Ca(OH)2 (P-3m1): calculated and measured properties

### Lattice constant a
| source | value | notes |
|---|---|---|
| r2SCAN+rVV10 | 3.568 Å | calculated |
| MS2 | 3.595 Å | calculated |
| r2SCAN+D4 | 3.574 Å | calculated |
| PBE0 | 3.597 Å | calculated |
| PBE | 3.62 Å | calculated |
| PBEsol | 3.559 Å | calculated |
| HSE06+D3 | 3.558 Å | calculated |
| r2SCAN | 3.584 Å | calculated |
| LDA | 3.498 Å | calculated |
| rVV10 | 3.597 Å | calculated |
| HSE06 | 3.596 Å | calculated |
| B3LYP | 3.624 Å | calculated |
| revPBE | 3.676 Å | calculated |
| SCAN | 3.572 Å | calculated |
| measured | 3.586 Å | Cd(OH)2 type, 133 K, neutron diffraction |
| measured | 3.593 Å | portlandite, cadmium iodide type |

### C12
| source | value | notes |
|---|---|---|
| vdW-DF-cx | 33 GPa | calculated |
| LAK | 36.2 GPa | calculated |
| r2SCANh | 35 GPa | calculated |
| vdW-DF3-opt2 | 34.6 GPa | calculated |
| LDA | 42.02 GPa | calculated |
| r2SCAN+D3 | 36.6 GPa | calculated |
| PBE0 | 31.2 GPa | calculated |
| r2SCAN+rVV10 | 37.1 GPa | calculated |
| r2SCAN | 34.2 GPa | calculated |
| B3LYP | 29.4 GPa | calculated |
| BLYP | 26.4 GPa | calculated |
| rev-vdW-DF2 | 32.1 GPa | calculated |
| revPBE+D3 | 31.8 GPa | calculated |
| RPBE | 22.7 GPa | calculated |
| measured | 32.1 GPa | single crystal, Brillouin scattering |

### C33
| source | value | notes |
|---|---|---|
| PBE0 | 28.2 GPa | calculated |
| vdW-DF-cx | 46.5 GPa | calculated |
| HSEsol | 45 GPa | calculated |
| LAK | 56.8 GPa | calculated |
| LDA | 70.99 GPa | calculated |
| PBEsol | 48.8 GPa | calculated |
| MS2 | 40.8 GPa | calculated |
| PBE | 28 GPa | calculated |
| r2SCAN+D4 | 50.8 GPa | calculated |
| vdW-DF2 | 36.8 GPa | calculated |
| optB86b-vdW | 48.2 GPa | calculated |
| optB88-vdW | 48.1 GPa | calculated |
| r2SCAN | 45.4 GPa | calculated |
| RPBE | 4.2 GPa | calculated |
| measured | 32.6 GPa | portlandite |
| measured | 33.6 GPa | portlandite, single crystal, Brillouin spectroscopy |
| measured | 35.4 GPa | single crystal, Brillouin scattering |

### C44
| source | value | notes |
|---|---|---|
| vdW-DF2 | 10.9 GPa | calculated |
| r2SCAN+D3 | 14.9 GPa | calculated |
| LDA | 14.27 GPa | calculated |
| vdW-DF3-opt2 | 13.4 GPa | calculated |
| r2SCAN | 11.9 GPa | calculated |
| PBEsol | 10.5 GPa | calculated |
| HSE06+D3 | 14.2 GPa | calculated |
| SCAN | 28.3 GPa | calculated |
| AM05 | 7.6 GPa | calculated |
| PBE0 | 8.8 GPa | calculated |
| r2SCAN0 | 11.8 GPa | calculated |
| r2SCANh | 12.3 GPa | calculated |
| PBE | 7.6 GPa | calculated |
| revPBE | 4.2 GPa | calculated |
| measured | 12 GPa | portlandite, single crystal, Brillouin spectroscopy |
| measured | 11.4 GPa | single crystal, Brillouin scattering |

### Volume
| source | value | notes |
|---|---|---|
| vdW-DF3-opt2 | 10.6 Å³/atom | calculated |
| PET-OMATPES (a learned potential that was trained on r2SCAN), at its own relaxed structure and not DFT's | 10.69 Å³/atom | calculated |
| PBEsol | 10.46 Å³/atom | calculated |
| r2SCAN | 10.76 Å³/atom | calculated |
| CHGNet 0.3.0+D3(BJ) (machine-learned potential) | 10.56 Å³/atom | calculated |
| HSE06 | 11.19 Å³/atom | calculated |
| PET-OMat (a learned potential that was trained on PBE), at its own relaxed structure and not DFT's | 11.21 Å³/atom | calculated |
| PBE | 11.38 Å³/atom | calculated |
| MACE-MPA-0 (a learned potential that was trained on PBE), at its own relaxed structure and not DFT's | 11.53 Å³/atom | calculated |
| HSEsol | 10.5 Å³/atom | calculated |
| PBE0 | 11.16 Å³/atom | calculated |
| LDA | 9.79 Å³/atom | calculated |
| SCAN | 10.6 Å³/atom | calculated |
| rev-vdW-DF2 | 10.71 Å³/atom | calculated |
| measured | 10.96 Å³/atom | 298 K, diffraction |
| measured | 11.04 Å³/atom | diffraction |
| measured | 10.96 Å³/atom | diffraction |

### Density
| source | value | notes |
|---|---|---|
| r2SCAN+rVV10 | 2.34 g/cm³ | calculated |
| r2SCAN | 2.29 g/cm³ | calculated |
| r2SCAN+D3(BJ) | 2.346 g/cm³ | calculated |
| PBE+D3(BJ) | 2.32 g/cm³ | calculated |
| HSE06+D3 | 2.36 g/cm³ | calculated |
| PBE | 2.16 g/cm³ | calculated |
| r2SCAN+D3 | 2.34 g/cm³ | calculated |
| HSE06 | 2.2 g/cm³ | calculated |
| optB86b-vdW | 2.31 g/cm³ | calculated |
| measured | 2.24 g/cm³ | portlandite |
| measured | 2.23 g/cm³ | portlandite |
| measured | 2.2 g/cm³ | relative density |
| measured | 2.3 g/cm³ | 298 K |